Calculated properties

ZnInNO (#29), neutral vacancy on the indium sublattice (VIn), 32-atom supercell / LDA / cell spin magnetic moment 3 μ_B / maximum atom-resolved spin moment 0.794 μ_B
In2AlAs3 (#6) / HSE03 / calculated largest Eg near the Fermi energy 0.901 eV / calculated energy of the lowest unoccupied state relative to the highest occupied state 0.901 eV
Ta3Zr3GaBi2 (#189) / SCAN (remark: doubtful: the cell's symmetry or starting geometry may have kept it from a lower structure) / mean atomic volume 20.7 Å³/atom
FeRh2In (#225), (110) face, slab thickness = 4.4 Å / vdW-DF-cx (remark: doubtful: it includes the strain energy of another functional's geometry) / surface energy σ 1.84 J m-2
Al6P3AsSb2 (#156) / r²SCAN / unit-cell parameter a 4.044 Å / lattice parameter c 20.07 Å
MnSnSe4, neutral Se vacancy (next to 1 Mn and 2 Sn) in a sheet, 36-atom cell / HSE / electronic density of states near the Fermi level (within about 0.4 eV) 0.148 states/eV per atom / spin polarization ratio near the Fermi energy 29.09 % / maximum atom-resolved spin moment 3.793 μ_B
Pd2AsTe (P-6m2), (11-20) surface, 9.9 Å film / r²SCAN+SOC / surface energy σ 0.57 J m-2
WFeIr2 (#123), neutral vacancy on the tungsten sublattice (VW), pure-element reservoirs, 32-atom supercell / r²SCAN (remark: doubtful: it includes the strain energy of another functional's geometry) / energy of formation -0.40 eV
SnSb3 (#25), bismuth substitutional on antimony (BiSb) (next to 2 Sb and 4 Sn), 1 out of 24 / r²SCAN (remark: doubtful: the cells may differ in a second way, such as a distortion that only some of them made, so their differences needn't come from the stated change) / ΔE_sub 0.06 eV
NiPt2AgCu4 (#25) / r²SCAN / mean atomic volume 13.1 Å³/atom
Ge8Si5C3 (#8), neutral antisite germanium on the carbon sublattice (GeC) (site 1 of 3), 48-atom supercell / HSE / electronic density of states near the Fermi level (within about 0.4 eV) 0.045 states/eV per atom
Cd3Hg2SeS4 (#44) / Stillinger-Weber (force field) / G_Hill 31.88 GPa / modulus of elasticity (Hill average) 81.68 GPa / maximum zone-centre vibrational frequency of the computational cell 365.7 1/cm / energy of mixing ΔE_mix (reference states: Cd3Hg2Se5 and Cd3Hg2S5, both in space group Imm2) 0.275 meV per atom / Poisson's ratio (Voigt–Reuss–Hill average) 0.281 / longitudinal wave speed cL in a polycrystal 4.123 km/s
CoCu4NiAl6 (P2/m) / r²SCAN / mean atomic volume 12.4 Å³/atom
D019 MoCo3 (#194), antimony substitutional on molybdenum (SbMo), 1 out of 6 / GGA-PBEsol / ΔE_sub 0.79 eV
Ni2AgCu5 (Pmm2), (110) surface, 6.2 Å film / GGA-PBEsol / electronic density of states near the Fermi level (within about 0.2 eV) 0.594 states/eV per atom
TiVO4 (#12), (001) face, slab thickness = 12.3 Å / GGA-PBEsol / surface energy σ 0.63 J m-2
CoCu6Al (#166) / r²SCAN / mean atomic volume 11.8 Å³/atom
Mg4Sn3 (#71), (100) face, slab thickness = 8.1 Å / LDA / electronic density of states near the Fermi level (within about 0.2 eV) 0.464 states/eV per atom
Hf3Zr2Se10, sheet / GGA-PBEsol / calculated largest Eg near the Fermi energy 0.343 eV / calculated energy of the lowest unoccupied state relative to the highest occupied state 0.343 eV
cubic GeTe (Fm-3m) / rev-vdW-DF2 / harmonic mean of the directional hole effective masses 0.031 mₑ / G_Hill 43.14 GPa / modulus of elasticity (Hill average) 100.5 GPa / c11 158.5 GPa / c12 -4.50 GPa / c44 27.36 GPa; vs expt.: GeTe (R3m): hole mass 0.3 m_e (2e+20 carriers per cm³, density-of-states), shear modulus 20 GPa (resonant ultrasound spectroscopy at room temperature), Young's modulus 50.9 GPa (resonant ultrasound spectroscopy at room temperature)
Mo2Ir3B5 (#44), neutral vacancy on the boron sublattice (VB) (site 1 of 3), 50-atom supercell / HSE / electronic density of states near the Fermi level (within about 0.4 eV) 0.272 states/eV per atom
Ba2SrNBi (#10), silicon substitutional on bismuth (SiBi), 1 out of 6 / GGA-PBEsol / unit-cell parameter a 5.216 Å / cell parameter along the b axis 5.395 Å / lattice parameter c 5.455 Å / doped-site bond distance d_avg, averaged over the 12 nearest neighbours 3.724 Å / volumetric strain based on volume per atom -1.412 %
MnPt3Ni8 (#10) / r²SCAN / electronic density of states near the Fermi level (within about 0.4 eV) 0.964 states/eV per atom / spin polarization ratio near the Fermi energy -60.65 % / maximum atom-resolved spin moment 3.814 μ_B
HfRuCoAl (#216), (110) face, slab thickness = 6.5 Å / HSE (remark: doubtful: it includes the strain energy of another functional's geometry) / surface energy σ 2.71 J m-2